{"formula": "Al3GaO6", "sg": "R3", "case": "Sn substituting for Al (site 2 of 3), 16.7% Sn", "xc": "PBEsol+D3(BJ)", "remark": "doubtful", "net spin moment of the cell [μB]": 0.440, "largest spin moment on one atom [μB]": 0.126}
{"formula": "BiSbSTe2", "sg": "#160", "case": "atomically thin sheet, 1L", "xc": "HSE06@PBE", "calculated smallest direct gap [eV]": 1.541}
{"formula": "TaYO4(100) surface", "sg": "#119", "case": "4.0-Å-thick slab", "xc": "GGA-PBE", "surface energy [J/m2]": 0.55}
{"formula": "GeSSe", "sg": "#11", "case": "atomically thin sheet, 1L", "xc": "PBE+D3(BJ)", "ionization potential [eV]": 5.66}
{"formula": "ZrHf3O8", "sg": "Pmmm", "case": "neutral O vacancy (site 1 of 4), 24-atom cell, from the pure elements", "xc": "PW91", "remark": "doubtful: it includes the strain energy of another functional's geometry", "formation energy [eV]": 6.80}
{"formula": "Ge2Bi2S5", "sg": "#8", "xc": "r²SCAN", "calculated band gap [eV]": 0.73}
{"formula": "NbYO4(001) surface", "sg": "#13", "case": "10.5-Å-thick slab", "xc": "HSE06@PBE", "calculated smallest direct gap [eV]": 5.625, "observed": "bulk NbYO4 (C2/c): band gap 4.4 eV (transmittance)"}
{"formula": "ordered Al0.5Ga0.5As(11-20) surface", "sg": "#156", "case": "4.0-Å-thick slab", "xc": "HSE06@PBE", "electron affinity [eV]": 3.44}
{"formula": "ordered Ge0.7Si0.3", "sg": "#44", "xc": "r2SCAN+rVV10", "remark": "doubtful: it includes the strain energy of another functional's geometry", "formation energy [eV/atom]": 0.01}
{"formula": "AlYSi(110) surface", "sg": "#63", "case": "3.7-Å-thick slab", "xc": "GGA-PBE", "density of states within about 0.2 eV of the Fermi level [states/eV per atom]": 0.814}
{"formula": "ThBaTe4", "sg": "#12", "case": "point defect I_Te (next to 1 Te), 1/24 substitution", "xc": "GGA-PBEsol", "density of states within about 0.4 eV of the Fermi level [states/eV per atom]": 0.143}
{"formula": "Mg2CdO3", "sg": "Immm", "case": "(010) surface, 4.4 Å film", "xc": "GGA-PBE", "remark": "doubtful: it includes the strain energy of another functional's geometry", "surface energy [J/m2]": 0.56}
{"formula": "β-Ge3N4(0001) surface", "case": "7.8-Å-thick slab", "xc": "GGA-PBE", "ionization potential [eV]": 5.93}
{"formula": "TaWS4", "sg": "P-6m2", "case": "Cr substituting for Ta, under +1% of biaxial strain in the (0001) plane, 1 in 4", "xc": "PBE+D3(BJ)", "lattice constant a [Å]": 3.260, "lattice constant c [Å]": 11.94, "mean distance from the doped site to its 6 nearest neighbours [Å]": 2.369, "change in volume per atom [%]": -0.551}
{"formula": "Ca3CdF8", "sg": "Pm-3m", "xc": "GGA-PBE", "volume [Å³/atom]": 13.9}
{"formula": "Ag6AuPd", "sg": "#123", "case": "point defect Pd_Au^×, 32-atom simulation cell", "xc": "r²SCAN", "mean outward shift of the defect site's first shell of neighbours [Å]": -0.020, "largest shift of a host atom [Å]": 0.023}
{"formula": "beta-PbO", "sg": "Pbcm", "case": "sheet, 2 layers", "xc": "PBE+D3(BJ)", "calculated smallest direct gap [eV]": 2.622, "observed": "bulk PbO (P4/nmm): smallest direct gap 2.84 eV (300 K, optical absorption)"}
{"formula": "InBP2(11-20) surface", "sg": "#160", "case": "5.4-Å-thick slab", "xc": "PBE+D3(BJ)", "ionization potential [eV]": 4.24}
{"formula": "diaspore (HAlO2)", "sg": "Pnma", "case": "(010) surface, 5.7 Å film", "xc": "HSE06@PBE", "electron affinity [eV]": 2.35}
{"formula": "MnP-type PtGe", "sg": "Pnma", "xc": "PET-OMat-S (machine-learned potential)", "volume [Å³/atom]": 16.8, "observed": "volume 16.14 Å³/atom (diffraction)"}
{"formula": "WTiN(11-20) surface", "sg": "#156", "case": "4.5-Å-thick slab", "xc": "GGA-PBEsol", "calculated band gap [eV]": 0.00}
{"formula": "GeBiSbTe4", "sg": "R3m", "case": "sheet, 1 layer", "xc": "HSE", "remark": "doubtful", "electron affinity [eV]": 4.09}
{"formula": "SnCu2Au(100) surface", "sg": "#40", "case": "4.4-Å-thick slab", "xc": "GGA-PBE", "surface energy [J/m2]": 0.77}
{"formula": "PbRb2Cl6", "sg": "#225", "case": "point defect Zr_Pb, 1/4 substitution", "xc": "PBE0", "calculated widest gap near the Fermi level [eV]": 3.412, "calculated gap between filled and empty levels [eV]": 3.412}
{"formula": "SnSb2Te4", "sg": "#166", "case": "atomically thin sheet, 2-layer", "xc": "HSE", "ionization potential [eV]": 4.86}
{"formula": "hexagonal close-packed Pt(10-10) surface", "case": "12.0-Å-thick slab", "xc": "GGA-PBEsol", "density of states within about 0.4 eV of the Fermi level [states/eV per atom]": 1.269}
{"formula": "TaMoSe4", "sg": "P-6m2", "case": "S substituting for Se (next to 3 Mo), 1 in 16", "xc": "r2SCAN+rVV10", "density of states within about 0.4 eV of the Fermi level [states/eV per atom]": 0.344}
{"formula": "Sn6Cu3Au2Pd", "sg": "#146", "xc": "GGA-PBEsol", "remark": "doubtful", "energy of mixing from AuCuSn2 and PdCuSn2 in the R3 structure [meV/atom]": -10.65}
{"formula": "PdPb4", "sg": "Ccce", "case": "(110) surface, 5.9 Å film", "xc": "GGA-PBEsol", "remark": "doubtful", "density of states within about 0.2 eV of the Fermi level [states/eV per atom]": 0.540}
{"formula": "Sn3H", "case": "atomically thin sheet, fluorine replacing the outermost hydrogen", "xc": "HSE", "remark": "doubtful: the k-points may have missed a band edge, or a crossing of bands", "calculated smallest direct gap [eV]": 0.189}
{"formula": "Cr2NiSe4", "sg": "#227", "xc": "GGA-PBE", "remark": "doubtful", "lattice constant a [Å]": 10.30, "density [g/cm³]": 5.817, "mean distance to the nearest neighbour [Å]": 2.384, "mean distance from Ni to its 4 nearest neighbours [Å]": 2.331}
{"formula": "Pb3SeTe2", "sg": "#164", "xc": "GGA-PBEsol", "lattice constant a [Å]": 4.471, "lattice constant c [Å]": 10.94, "density [g/cm³]": 8.381, "mean distance to the nearest neighbour [Å]": 3.138, "shortest distance between two atoms [Å]": 3.071}